| compound | space group | case | theory | remark | result | measured |
|---|---|---|---|---|---|---|
| CaAg2Ge2 | I4/mmm | - | r2SCAN | - | phonon-limited resistivity at 300 K 11.7 μΩ cm | - |
| TiMn2Ga | Fm-3m | +2.4% biaxial strain in the (001) plane, other dimensions held | LDA | doubtful | density of states within about 0.2 eV of the Fermi level 0.781 states/eV per atom; mean Fermi velocity 1.675 10⁵ m/s; spin polarisation near the Fermi level -57.54 %; largest spin moment on one atom 1.916 μB | - |
| trigonal Mg2CdHgTe4 | P3m1 | +1% equibiaxial strain in (0001) | r2SCAN | without LO-TO splitting | highest zone-center phonon 261 cm⁻¹ | - |
| hexagonal CaIrB | P-6m2 | - | r2SCAN | - | formation energy -0.61 eV per atom | - |
| trigonal Ti4CP2N | P-3m1 | - | HSEsol | - | density of states within about 0.2 eV of the Fermi level 0.342 states/eV per atom | - |
| monoclinic ordered Ba0.375Sr0.625Pb2 | Pm | - | PET-MAD-S 1.6 (machine-learned potential) | - | formation energy -0.54 eV per atom | - |
| Cd5MgS6 | C2/m | - | r2SCAN | - | density 5.419 g/cm³; mean distance to the nearest neighbour 2.673 Å; lattice constant a 6.638 Å; lattice constant b 11.49 Å; lattice constant c 6.636 Å; β of the conventional cell 109.5 ° | - |
| rhombohedral La3FeBi | R3m | -2% equibiaxial strain in (0001) | r2SCAN | - | lowest optical phonon at the zone centre (negative if imaginary) 39.97 cm⁻¹ | - |
| Al4NP2Sb | P-4m2 | - | SevenNet-l3i5 (machine-learned potential) | - | lowest optical phonon at the zone centre (negative if imaginary) 67.75 cm⁻¹ | - |
| rhombohedral YPdAu4 | R3m | - | PET-MAD-S 1.6 (machine-learned potential) | - | elastic constant C44 42.81 GPa; Poisson's ratio (Hill average) 0.348; longitudinal speed of sound in a polycrystal 3.663 km/s; transverse speed of sound in a polycrystal 1.767 km/s; elastic Debye temperature 221.4 K | - |
| monoclinic InAl2GaBAs5 | Cm | - | TM | doubtful: the cell isn't fully relaxed | volume 21.4 Å³ per atom | - |
| trigonal KYS2 | P-3m1 | - | PET-OMAD-S+D3(BJ) (machine-learned potential) | - | volume 24.3 Å³ per atom | KYS2 (R-3m): volume = 25.54 Å³/atom (293 K, diffraction) |
| tetragonal KLi2PS4 | I-42m | - | PBEsol | - | bulk modulus 31 GPa | - |
| In2GeF4 | I4/mmm | - | rVV10 | - | bulk modulus 31 GPa | - |
| cubic TiPdNiAl | F-43m | - | PBEsol | - | elastic Debye temperature 351.8 K | - |
| orthorhombic Mg2Cd2HgTe5 | Imm2 | -1.6% equibiaxial strain in (100) | r2SCAN | - | energy relative to the unstrained cell 3.444 meV/atom; mean in-plane stress, positive in tension -0.995 GPa | - |